First-principles data

According to DFT-PBEsol, MgZr$_3$ (Pmm2, No. 25) (remark: doubtful: the average over energy may be far from the value at the Fermi level itself, and can even change the other way) has a density of states within about 0.2 eV of the Fermi level of 1.123 states/eV per atom.
According to PET-MAD-S 1.6 (machine-learned potential), ScTiMo$_4$ (F$\bar{4}$3m, No. 216) has a lowest optical phonon at the zone centre (negative if imaginary) of 170.0 cm⁻¹.
According to DFT-HSE06, YAg$_2$Zn$_2$ (I4/mmm, No. 139) (remark: without LO-TO splitting) has a highest zone-center phonon of 223 cm⁻¹.
At the DFT-r2SCAN level, MoMgZn2 (P4/mmm) shows a resistivity times mean free path, ρλ (in the basal plane) of 8.841 10⁻¹⁶ Ω m² and a resistivity times mean free path, ρλ (along c) of 13.76 10⁻¹⁶ Ω m².
According to DFT-PBEsol, Pd$_2$GaSi (P4/mmm, No. 123) has a density of states within about 0.2 eV of the Fermi level of 0.310 states/eV per atom, a mean Fermi velocity of 8.139 10⁵ m/s, a shear modulus (Hill average) of 32.71 GPa, a Young's modulus (Hill average) of 91.97 GPa, an elastic constant C11 of 203.2 GPa and an elastic constant C12 of 151.9 GPa.
According to DD-PBE0, Rb$_2$AgBi (Cmcm, No. 63) has a calculated smallest direct gap of 1.404 eV.
At the PET-OMat-S (machine-learned potential) level, Hf$_2$Ru$_3$Ni (R$\bar{3}$m, No. 166) shows a volume of 16 Å³ per atom.
At the MACE-MPA-0 (machine-learned potential) level, Lu$_6$NbO$_{12}$ (R$\bar{3}$, No. 148) shows a lowest optical phonon at the zone centre (negative if imaginary) of 76.83 cm⁻¹.
According to BLYP+D3(BJ), Mg2SeTe (P3m1) (-1% biaxial strain in the (0001) plane) has a volume of 28 Å³ per atom.
According to MGGAC, BeCdSn2As4 (I-42m) has a hole mass (harmonic mean over directions) of 0.208 m_e.
According to PET-MAD-S 1.6 (machine-learned potential), TlCu$_3$O$_2$ (P2, No. 3) (pressurized to 5 GPa) (remark: doubtful: it relaxed to a cell whose proportions differ from the given one's by over 8%) has a lowest optical phonon at the zone centre (negative if imaginary) of 18.83 cm⁻¹.
At the PET-OMAD-S (machine-learned potential) level, TiW$_2$N$_3$ (P6$_3$mc, No. 186) shows a formation energy of -0.6 eV per atom.
According to DFT (LDA), Ba$_3$Ga$_2$O$_6$ (I4/mmm, No. 139) (in the unit cell of Ba$_3$In$_2$O$_6$) has a calculated smallest direct gap of 0.938 eV.
According to DFT-PBEsol, Ti$_2$AgCu (P4mm, No. 99) has a density of states within about 0.2 eV of the Fermi level of 0.580 states/eV per atom, a mean Fermi velocity of 3.848 10⁵ m/s, a shear modulus (Hill average) of 61.74 GPa, a Young's modulus (Hill average) of 161.4 GPa, an elastic constant C11 of 188.0 GPa and an elastic constant C12 of 112.6 GPa.
At the DFT-PBEsol level, KCoSe2 (R-3m) shows a volume of 21 Å³ per atom.
At the DFT-PBEsol level, PbHfO3 (R3c) shows a shear modulus (Hill average) of 65.36 GPa, a Young's modulus (Hill average) of 167.3 GPa, an elastic constant C11 of 250.5 GPa, an elastic constant C12 of 113.5 GPa, an elastic constant C13 of 70.28 GPa and an elastic constant C33 of 168.5 GPa.
At the DFT-r2SCAN level, MgMoN2 (P63/mmc) shows a calculated smallest direct gap of 1.787 eV.
At the DFT-r2SCAN level, IrZnGa (P$\bar{6}$2m, No. 189) shows a volume of 15 Å³ per atom.
At the DFT-HSE06 level, InSnSb (P3m1, No. 156) (in the unit cell of AuSnSb) shows a density of states within about 0.2 eV of the Fermi level of 0.347 states/eV per atom.
According to PET-OMAD-S+D3(BJ) (machine-learned potential), tetragonal silicon disulfide ((110)-plane biaxial strain: -1.6%) has an energy relative to the unstrained cell of 2.197 meV/atom and a mean in-plane stress, positive in tension of -1.089 GPa.
At the DFT-PBEsol level, TiNbSi4 (F222) shows a volume of 14 Å³ per atom.
According to MACE-MPA-0 (machine-learned potential), CdZn$_2$STe$_2$ (I$\bar{4}$m2, No. 119) (-3% axial strain in the [001] direction) has a lowest optical phonon at the zone centre (negative if imaginary) of 35.60 cm⁻¹.
At the OFR2 level, cubic BaFeO$_3$ (Pm$\bar{3}$m, No. 221) (pressurized to 3 GPa) shows a volume of 12 Å³ per atom. Experimentally, BaFeO3 (R3m) at ambient pressure has a volume of 13.08 Å³/atom (293 K, diffraction).
At the DFT-PBEsol level, Hf2GaB6 (P6/mmm) shows a volume of 10 Å³ per atom.